Calculated properties

| formula | symmetry | system | theory | remark | result | experiment |
|---|---|---|---|---|---|---|
| HfSnS2Se2 | #10 | isolated sheet, 2 layers | PBE+D3(BJ) | - | work function 6.07 eV | - |
| aluminium phosphate | #82 | (1 0 0) surface plane, 10.1 Å film | PBEsol | - | electron affinity 4.50 eV | - |
| MgZnO2 | Pmc21 | neutral Mg vacancy, 32-atom cell | PBEsol | - | calculated widest gap near the Fermi level 2.066 eV; calculated gap between filled and empty levels 0.000 eV | Mg0.5Zn0.5O (alloy): band gap 4.5 eV (film, metastable solid solution) |
| TaCo2Ag | #123 | vanadium at the Ta position, 25% V | SCAN | - | density of states within about 0.4 eV of the Fermi level 0.569 states/eV per atom | - |
| MnP-type platinum monogermanide | #62 | (0 0 1) surface plane, 9.3 Å film | PBE | - | mean distance to the nearest neighbour 2.510 Å; distance between the film's outermost nuclei 8.438 Å; shortest distance between two atoms 2.473 Å | - |
| In4AsN3 | P-43m | - | PBE | - | density 6.303 g/cm³; mean distance to the nearest neighbour 2.283 Å; lattice constant a 5.335 Å; mean distance from N to its 4 nearest neighbours 2.249 Å; mean distance from As to its 4 nearest neighbours 2.520 Å | - |
| WSSe | #164 | isolated sheet, 1 layer | HSE06@PBE | - | calculated smallest direct gap 2.345 eV | WSSe (alloy, P63/mmc): optical gap 1.77 eV (1 layer, micro-photoluminescence peak) |
| ordered Hf0.5Zr0.5O2 | #88 | - | PBEsol | - | volume 11.0 Å³/atom | - |
| orthorhombic nickel germanide | #62 | (0 0 1) surface plane, 8.6 Å film | PBEsol | - | surface energy 1.68 J/m2 | - |
| LiCa2Tl | #225 | Mg at the Tl position, 1 in 8 | PET-MAD-S 1.6 (machine-learned potential) | - | substitution energy 1.35 eV | - |
| Hf4CN | #65 | - | PBEsol | - | density of states within about 0.2 eV of the Fermi level 0.466 states/eV per atom | - |
| CrB-type CaSi | Cmcm | - | PBE | - | lattice constant a 4.525 Å; lattice constant b 10.75 Å; lattice constant c 3.895 Å; density 2.390 g/cm³; mean distance to the nearest neighbour 2.764 Å; shortest distance between two atoms 2.449 Å | a = 4.59, b = 10.795, c = 3.91 Å (diffraction, on the paper's own axes), density 2.39 g/cm³ (orthorhombic, 298 K) |
| Cd3MnTe4 | #25 | Bi at the Te position (next to 3 Cd and 1 Mn), 1 in 16 | r2SCAN | - | substitution energy 2.04 eV | - |
| ordered In0.5Ga0.5Sb | #156 | (11-20) surface plane, 6.7 Å film | LDA | - | surface energy 0.53 J/m2 | - |
| InGa3Te2Se2 | #156 | As at the Se position (site 1 of 2), 12.5% As | PBE+D3 | doubtful: the moment doesn't fit the electron count, so bands are partly filled on this k-mesh | net spin moment of the cell 0.515 μB; largest spin moment on one atom 0.075 μB | - |
| BaSrCaMoO6 | #216 | - | r2SCAN | - | density 5.239 g/cm³; mean distance to the nearest neighbour 2.157 Å; mean distance from Ba to its 12 nearest neighbours 2.952 Å; mean distance from Sr to its 12 nearest neighbours 2.952 Å | - |